Tl2Ag2USe4 (C2/m): theory against experiment

Volume: calculated: r²SCAN+rVV10 25.9 Å³/atom; PET-OMat-S (machine-learned potential) 27.13 Å³/atom; DFT (PBEsol) 24.91 Å³/atom | experiment: 25.67 Å³/atom (100 K, diffraction)